First-principles data

NiSi in P63/mmc, started as wurtzite; PET-OMat-S (machine-learned potential); cell volume per atom 15 Å³/atom; vs observed: NiSi (Pnma): volume = 12.15 Å³/atom (diffraction)